Crystal & Symmetry & System & Theory & Result & lab value \\
\hline
Ni$_2$RhP & Cmcm & - & DFT (r2SCAN) & bulk modulus 236 GPa & - \\
CsCl-type CoAl (210) & - & - & DFT (r2SCAN) & surface energy 2.67 J/m2 & - \\
Cd$_2$PtO$_4$ & Pbam & - & an optimally tuned hybrid (PBE-based) & tuned share of exact exchange at short range 18.7 %; spread of the Wannier function that it's tuned on 0.95 Å² & - \\
LiBC & P6$_3$/mmc & - & derived from r2SCAN and from AFQMC on cohesion (with the RPA's size correction) & cohesive energy by AFQMC per volume 0.7235 eV/Å³ & - \\
LiCaSb (331) & F-43m & - & DFT (r2SCAN) & surface energy 0.55 J/m2 & - \\
delafossite SmCuO$_2$ & - & - & DFT (r2SCAN) & bulk modulus 123 GPa & - \\
MnRh$_4$ (110) & I4/m & - & DFT (r2SCAN) & surface energy 2.51 J/m2 & - \\
Li2AgF6 & P42/mnm & (100) surface & DFT (r2SCAN) & surface energy 0.51 J/m2 & - \\
Ti$_5$NbO$_{12}$ & C2/m & - & DFT (r2SCAN) & volume 10.7 Å³/atom & - \\
Fe$_3$Zn$_4$ & I4/mmm & - & DFT (r2SCAN) & formation energy 0.04 eV/atom & - \\
As$_2$Te$_2$S (20-1) & C2/m & - & r2SCAN+rVV10 & surface energy 0.30 J/m2 & - \\
TaFeGe & Pnma & - & DFT (r2SCAN) & magnetic moment 0.00 μB/atom & - \\
NaCl-type RbI & - & - & DFT (r2SCAN) & bulk modulus 11 GPa & bulk modulus = 10.77 GPa (rock salt, single crystal, 300 K, adiabatic, ultrasonic pulse) \\
orthorhombic CrVO$_4$ & Cmcm & - & r2SCANh & band gap by r2SCANh 3.26 eV; excess of the least direct gap over the band gap by r2SCANh 0.24 eV & band gap = 2.62 eV (orthorhombic CrVO4-type (phase III), powder, 300 K, optical absorption) \\
HgMoO4 & I41/a & (112) surface & DFT (r2SCAN) & surface energy 0.41 J/m2 & - \\
VCo$_2$Pd & R-3m & - & DFT (r2SCAN) & formation energy -0.07 eV/atom & - \\